## MoSi2-type Al$_2$Fe
DFT-r2SCAN results
maximum on-site magnetic moment: 0.91 μB
μ_0M_s: 0.00 T
magnitude of the spin polarisation P at the Fermi energy: 0.00 %
energy of the lowest non-ferromagnetic order relative to the ferromagnetic state: -18 meV per magnetic atom

## LiTiP2O7 (space group P21)
r2SCAN+U results
mass per unit volume: 2.83 g/cm^3
energy relative to competing phases: -5 meV atom⁻¹

## LaMgO$_6$SrTa (space group P2$_1$)
DFT-HSE06 results
calculated E$_{gap}$: 5.9 eV

## rhombohedral GeTe
r2SCAN+D4 results
calculated E$_{gap}$: 0.6 eV
experiment: optical gap 0.5 eV

## Al$_2$Ge$_5$O$_{13}$ (space group P$\bar{1}$)
G0W0 with spin-orbit coupling results
calculated E$_{gap}$: 5.7 eV

## ScTaW2C4 (space group Pmmn)
DFT-r2SCAN results
formation energy: -0.5 eV per atom

## Ca$_{11}$CdO$_{12}$ (space group P4/mmm)
DFT-r2SCAN results
mass per unit volume: 3.76 g/cm^3
energy relative to competing phases: 1 meV atom⁻¹
atomisation energy per atom: 5.48 eV per atom

## As$_4$Ba$_4$O$_3$Zn$_5$ (space group Pmna), (201) surface
DFT-r2SCAN results
surface energy σ: 0.7 J/m2

## GeInSe$_3$ (space group P$\bar{3}$1m)
r2SCAN+rVV10 results
mass per unit volume: 5.49 g/cm^3
energy relative to competing phases: -42 meV atom⁻¹
atomisation energy per atom: 3.47 eV per atom

## AsCs$_2$Na (space group Cmcm)
r2SCAN+rVV10 results
formation energy: -0.5 eV per atom

## Be$_4$Hf$_{10}$HgSi$_8$Ta$_2$Te$_4$ (space group C2/m)
r2SCAN+rVV10 results
total magnetic moment per atom: 0.0 Bohr magnetons per atom

## Zr6Pb2C5 (space group P-3m1)
DFT-r2SCAN results
Wulff-shape surface energy Σγ_hkl A$_{hkl}$/ΣA_hkl: 0.55 J/m2
Wulff area fraction of the main facet family: 77 %
Wulff shape flatness: 6.43
elongation of the equilibrium crystal shape: 1
equilibrium morphology sphericity: 0.53
energy of formation for a particle 5 nanometres in size: -0.708 eV per atom

## alpha-Ga$_2$O$_3$ (space group R$\bar{3}$c)
evGW0 from r2SCAN results
smallest direct gap from eigenvalue self-consistent GW0: 5.77 eV
experiment: smallest direct gap 5.3 eV (α (corundum))

## Ca3La2Te2O12 (space group P21/c), (100) surface
DFT-r2SCAN results
E$_{vac}$ − E$_{VBM}$: 5.3 eV

## hexagonal graphite (C), (0001) surface
r2SCAN+D4 results
vacuum work function: 4.3 eV
experiment: work function 4.56 eV (graphite (HOPG), (0001) face, UPS secondary electron cut-off)

## CuO$_{13}$S$_4$ (space group P$\bar{1}$)
r2SCAN+U+rVV10 results
B$_0$: 18 GPa